First-principles data

According to r²SCAN+D4, (POBr3)(Br2) [#11] has a formation energy of -0.59 eV per atom.

According to r2SCAN, 6H-perovskite Ba3CaRu2O9 has a magnetic moment of 0.00 μB per atom.

According to PBE, SrB4O7 [C2] has a density of 3.87 g/cm³ and a cohesive energy of 6.63 eV/atom. As measured, SrB4O7 (Pmn21) has a density of 4 g/cm³.

At the HSE06+D3 level, Hg4CdO5 [P1] shows a calculated band gap of 2.41 eV.

At the r²SCAN+rVV10 level, BeScNS [#186] shows a calculated band gap of 3.55 eV.

According to G0W0 from r²SCAN, before the exciton, ZnP2O6 [P1] has a calculated band gap by G0W0, before the exciton of 8.83 eV.

At the r2SCAN level, TiCoGeH [#129] shows a calculated band gap of 0.00 eV.

According to r²SCAN+rVV10, RbZn4As3 [R-3m] has a volume of 22.1 Å³ per atom. Experimentally, RbZn4As3 (P4/mmm) has a volume of 22.52 Å³/atom (200 K, diffraction).

According to PBEsol, CsCu3Se3 [#223] has a magnetic moment of 0.00 μB per atom.

At the r2SCAN level, Ra2YNbO6 [Fm-3m] shows a formation energy of -3.33 eV per atom.

According to r2SCAN, La3Pd4Ga7 [#71] has a formation energy of -0.78 eV per atom.

At the r²SCAN+U+rVV10 level, MnNbI4 [#10] shows a magnetic moment of 0.00 μB per atom.

According to r²SCAN+rVV10, KNi2O4 [#166] (remark: the magnetic order is undecided) has a magnetic moment of 0.00 μB per atom.

At the r²SCAN+U level, Mn3ReO6 [P1] shows a volume of 11.3 Å³ per atom.

According to r²SCAN+U, LiMoO3 [Cc] (remark: the magnetic order is undecided) has a largest atomic moment of 0.49 μB, a magnetisation of 0.00 T and a lead of parallel spins over the best other order of 0.0 meV per magnetic atom.

According to r2SCAN, alpha-BeH2 [Ibam] has a volume of 7.8 Å³ per atom. Experimentally, it has a volume of 8.09 Å³/atom (diffraction).